Calculated properties

| Crystal | Symmetry | Case | Method | Remark | Result | measured |
|---|---|---|---|---|---|---|
| Ti2Mo4Si5 | Ibam | (001) facet | RPBE | - | RPBE ΔE_ads(*O) -1.28 eV; RPBE ΔE_ads(*C) 0.94 eV; DFT-RPBE ΔΔE_ads(C − O) 2.22 eV | - |
| La3IrPt | C2/m | - | r2SCAN meta-GGA | - | magnetic moment 0.0 μB per atom | - |
| Ti3SiC2 MAX phase | - | (10-10) facet | r2SCAN meta-GGA | - | specific surface energy 2.1 J/m2 | - |
| Ta2V3Si | P6_3/mmc | (11-20) facet | r2SCAN meta-GGA | - | E_vac − EF 3.7 eV | - |
| Sr3Ga2N4 | Pnna | - | r2SCAN meta-GGA | - | cell volume per atom 16 A^3/atom | - |
| Mg2GaPN4 | I-4 | - | HSE06 hybrid DFT | - | cell volume per atom 11 A^3/atom | - |
| Zr15GeO32 | P1 | - | G0W0 with spin-orbit coupling | - | theoretical VBM–CBM gap 5.6 eV | - |
| Bi10Se3 | R-3m | neutral bismuth vacancy defect (VBi) | r2SCAN+rVV10 | - | change in total cell magnetization due to one vacancy 0.00 Bohr magnetons | - |
| Zr7Ir2Te2 | Imm2 | - | r2SCAN meta-GGA | - | theoretical VBM–CBM gap 0.0 eV | - |
| Sn7RuO16 | R-3 | - | r2SCANh | - | maximum atomic magnetic moment μ_max 1.23 Bohr magnetons; μ_0M_s 0.00 T; energetic preference for ferromagnetism over the lowest-lying alternative ordering -2 meV per magnetic atom | - |
| Na3WN3 | Cc | - | r2SCAN+rVV10 | - | magnetic moment 0.0 μB per atom | - |
| Mg2Cd2TeSe3 | C2 | - | r2SCAN meta-GGA | - | cell volume per atom 29 A^3/atom | - |
| Cu2BeSiSe4 | I-42m | (103) facet | r2SCAN meta-GGA | - | specific surface energy 0.5 J/m2 | - |
| MnZrO3 | R3c | - | HSE06 hybrid DFT | - | magnetic moment 0.0 μB per atom | - |
| tetragonal NaNbO3 | P4/mbm | - | r2SCAN meta-GGA | - | cell volume per atom 12 A^3/atom | NaNbO3 (Pbcm): volume = 11.88 Å³/atom (diffraction) |
| Rb2Ba6Sb5HO | I4/mcm | (101) facet | r2SCAN+rVV10 | may be polar | specific surface energy 0.6 J/m2 | - |
| AgZnGaTe3 | C222 | (301) surface | r2SCAN+rVV10 | - | specific surface energy 0.4 J/m2 | - |
| In4Se3 | Pnnm | - | r2SCAN+rVV10 | - | elongation of the equilibrium morphology 1.24; Wulff shape flatness 1.11; Wulff area ratio A_{hkl}/A_total for the dominant form 23 %; weighted surface energy of the Wulff shape 0.48 J/m2; formation energy of a 5 nm nanoparticle -0.445 eV/atom; sphericity of the Wulff shape 0.93 | - |
| LiMgAlSe3 | Cm | - | r2SCAN meta-GGA | - | theoretical direct band gap 2.77 eV | - |
| ZnC4N2H14Cl4 | P2_1/c | - | HSE06 hybrid DFT | - | theoretical VBM–CBM gap 5.4 eV | - |
| LaGa6 | P4/nbm | - | r2SCAN+rVV10 | - | magnetic moment 0.0 μB per atom | - |
| ordered CdSe0.75S0.25 | Pmn2_1 | - | r2SCAN+rVV10 | - | density 5.42 g/cm^3; energy above the convex hull of competing phases 2 meV atom⁻¹; atomization energy per atom 2.80 eV/atom | - |
| Ti6GaC | R-3 | (11-20) facet | r2SCAN meta-GGA | - | E_vac − EF 3.5 eV | - |
| CaSn2F6 | P2_1/c | - | r2SCAN+rVV10 | - | density 4.45 g/cm^3; energy above the convex hull of competing phases 63 meV atom⁻¹; atomization energy per atom 4.61 eV/atom | - |
| PuNiIn5 | P4/mmm | - | r2SCAN meta-GGA | - | K0 72 GPa | - |
| Ho3ScO6 | R-3 | - | a search for surface states (r2SCAN) | may differ on a face or cut of like energy; 4f levels left out | theoretical in-gap extent of unoccupied surface states below the bulk CBM 1.03 eV; theoretical intrusion of filled surface bands into the bulk gap 0.70 eV; theoretical total in-gap energy width of surface states 1.73 eV | - |
| RbK2TbV2O8 | P-3m1 | - | r2SCAN meta-GGA | - | ΔEf -2.8 eV/atom | - |
| D03 Ta3W | - | tantalum interstitial (Ta_i) | r2SCAN meta-GGA | - | relaxation volume of one Ta interstitial 29.8 Å^3; change in total magnetic moment of the cell on adding one Ta atom 0.00 Bohr magnetons | - |
| FeCo5Ga2 | I4/mmm | (114) surface | r2SCAN meta-GGA | - | E_vac − EF 4.8 eV | - |
| yttrium gallium garnet (Y3Ga5O12) | - | interstitial selenium atom (Se_i) | r2SCAN, against HSE06's band edges | - | donor ionisation energy (EC − ED) 2.69 eV; EA − EV 3.93 eV; depth of the deepest CTL from the closest band edge 2.66 eV | - |
| InAlP2 | P-4m2 | interstitial Ni | the study of a defect (r2SCAN, against HSE06's band edges) | - | formation energy of the defect with the Fermi level at mid-gap, under growth conditions that favour it 1.53 eV; formation energy of the interstitial with the Fermi level at midgap, referenced to the pure element 1.06 eV | - |
| layered monoclinic GeS2 | - | vanadium on the germanium site | r2SCAN+rVV10, against HSE06's band edges | - | donor ionisation energy (EC − ED) 2.58 eV; EA − EV 2.14 eV; depth of the deepest CTL from the closest band edge 1.33 eV; peak emission energy Eem of the defect 1.79 eV; defect capture barrier Eb (classical) 2.34 eV | - |